First-principles data

Task: estimate the DFT-r2SCAN result for Cd4 O5 Zn1 in R3m.
Answer: compression modulus 111 GPa

Q: What does r2SCAN+rVV10 give for the (2 0 -1) facet of As16 S17 in P2?
A: The E_surf is 0.2 J m⁻².

Q: What does DFT-r2SCAN give for Dy1 Pd1 Zn1 in P-62m (remark: 4f levels left out)?
A: The calculated bandgap energy is 0.0 eV.

Task: estimate the r2SCAN+rVV10 result for Cs2GeS3 in Cmce.
Answer: ΔH_f -1.1 eV atom⁻¹

Task: estimate the r2SCAN+rVV10 result for the (01-2) surface of Y2MoO3(SeO3)3 in P-1.
Answer: E_surf 0.7 J m⁻²

Task: estimate the r2SCAN+rVV10 result for S2 Sb1 in P2₁.
Answer: r2SCAN-BTE κ_l ∥ a at room temperature 1.18 W/m·K, lattice thermal conductivity along the b axis at room temperature (BTE, r2SCAN) 0.99 W/m·K, lattice thermal conductivity along the c axis at room temperature (BTE, r2SCAN) 1.86 W/m·K, thermal-conductivity-weighted median phonon mean free path at room temperature from r2SCAN BTE calculations 28.7 nm, average LTC at room temperature excluding isotope scattering, from r2SCAN Boltzmann transport calculations 1.34 W/m·K and r2SCAN BTE 4ph share of heat-carrying phonon scattering at room temperature 8.0 %

Task: estimate the QSGW with the vertex result for Ag3AsSe4 in Pmn21.
Answer: QP energy gap at the vertex-corrected QSGW level 1.17 eV and vertex-corrected QSGW direct band gap 1.17 eV

Q: What does DFT-r2SCAN give for Mg6 Ni1 Rh5 in Immm?
A: The total magnetic moment per atom is 0.0 Bohr magnetons per atom.

Task: estimate the B3LYP result for Cd1 Mg2 Se2 Te1 in Cmc2₁.
Answer: ΔH_f -1.2 eV atom⁻¹

Q: What does DFT-HSE06 give for Sn3 Sr1 Te4 in Pm?
A: The calculated bandgap energy is 0.6 eV.

Task: estimate the r2SCAN+rVV10 result for La2Sn5 in Cmmm.
Answer: compression modulus 58 GPa

Task: estimate the r2SCAN0 result for thortveitite-type scandium digermanate (remark: without LO-TO splitting).
Answer: top zone-centre optical mode 1074 cm⁻¹

Q: What does DFT-HSE06 give for Mg1 Se4 Zn3 in I-42m?
A: The lattice thermal conductivity κ_a at room temperature (Boltzmann transport, HSE06 hybrid functional) is 12.92 W/m·K, the κ_L along b at room temperature (BTE, HSE06) is 12.92 W/m·K, the HSE06 lattice thermal conductivity κ_lat in the c direction at room temperature from the phonon Boltzmann equation is 12.95 W/m·K, the mean free path above which phonons carry half of the heat at room temperature (Boltzmann transport, HSE06) is 145.7 nm, the isotopically pure mean κ_L at room temperature (HSE06, BTE) is 13.51 W/m·K and the Γ_4ph/Γ_total of heat-carrying modes (300 K, BTE, HSE06) is 14.0 %.

Q: What does DFT-r2SCAN give for V3Te in Pm-3n?
A: The root mean square Fermi velocity is 3.63 10⁵ m/s, the intraband plasma frequency for a-axis polarisation is 3.80 eV, the b-axis plasma frequency is 3.80 eV and the plasma frequency along the c axis is 3.80 eV.

Task: estimate the DFT-HSE06 result for Cd3SbBr2Cl in Pm.
Answer: assured HSE06 conduction-band complexity factor 1, assured m*_DOS,e (HSE06) 0.22 m_0, minimum vertical separation between the two lowest conduction bands near the CBM (HSE06, up to 5 eV) 0.77 eV and averaged effective mass of the heavier carrier type with the HSE06 hybrid functional 0.357 m_0

Task: estimate the harmonic phonons (r2SCAN+U, with PBEsol+U's Born charges) result for double perovskite strontium nickel tungstate in I4/m.
Answer: minimum Γ-point optical phonon frequency using r2SCAN with a Hubbard U correction (imaginary modes negative) 26 cm⁻¹, r2SCAN+U wavenumber of the highest optical mode at Γ excluding the non-analytical term 853 cm⁻¹, lowest phonon frequency at cell-doubling wave vectors (r2SCAN+U, negative if imaginary) 25 cm⁻¹, wavenumber of the largest imaginary mode at the r²SCAN+U level (written as negative, 0 if absent) 0 cm⁻¹, phonon ω_max (r2SCAN+U) 853 cm⁻¹ and average vibrational frequency from r2SCAN with a Hubbard U correction 322 cm⁻¹
As measured, it has a highest zone-centre phonon of 850 cm⁻¹ (powder, Raman).

Q: What does r2SCAN+rVV10 give for the (0 0 1) facet of Ag4 Cd1 Ge2 S7 in Cc?
A: The E_surf is 0.5 J m⁻².

Task: estimate the DFT-r2SCAN result for the (0 1 0) facet of barium magnesium tetrafluoride in Cmc2₁.
Answer: E_surf 0.4 J m⁻²

Q: What does DFT-r2SCAN give for Al3 Rh1 Tb2 in R-3m?
A: The ρ_ph(300 K) along the best-conducting direction (r2SCAN) is 26.30 μΩ cm, the resistivity anisotropy ρ_max/ρ_min (r2SCAN) is 1.21, the electron-phonon resistivity at 77 K in the Ziman approximation is 4.98 μΩ cm, the phonon-limited temperature coefficient of resistivity α (r2SCAN, 300 K) is 0.363 % per K, the Drude mean free time of electrons at room temperature from the r2SCAN functional is 11.0 fs and the Drude plasma frequency calculated with r2SCAN is 3.86 eV.

Task: estimate the DFT-r2SCAN result for B1 O6 Sc3 in Cm.
Answer: rigidity modulus 64 GPa and modulus of elasticity in tension 167 GPa

Q: What does r2SCAN+rVV10 give for As4 Cd1 Ga2 Sn1 in I-42m?
A: The r2SCAN-BTE κ_l ∥ a at room temperature is 12.26 W/m·K, the lattice thermal conductivity along the b axis at room temperature (BTE, r2SCAN) is 12.26 W/m·K, the lattice thermal conductivity along the c axis at room temperature (BTE, r2SCAN) is 10.79 W/m·K, the thermal-conductivity-weighted median phonon mean free path at room temperature from r2SCAN BTE calculations is 201.0 nm, the average LTC at room temperature excluding isotope scattering, from r2SCAN Boltzmann transport calculations is 11.99 W/m·K and the r2SCAN BTE 4ph share of heat-carrying phonon scattering at room temperature is 11.9 %.

Task: estimate the DFT-r2SCAN result for the (2 2 1) facet of Ca3 Sn5 in Cmcm.
Answer: workfunction 3.4 eV

Q: What does DFT-HSE06 give for Ag1 Cd2 In1 Se4 in I-42m?
A: The calculated smallest direct band-gap energy E_g,dir is 1.19 eV.

Q: What does DFT-HSE06 give for O14 Sr5 W3 in Cc?
A: The ΔH_f is -2.7 eV atom⁻¹.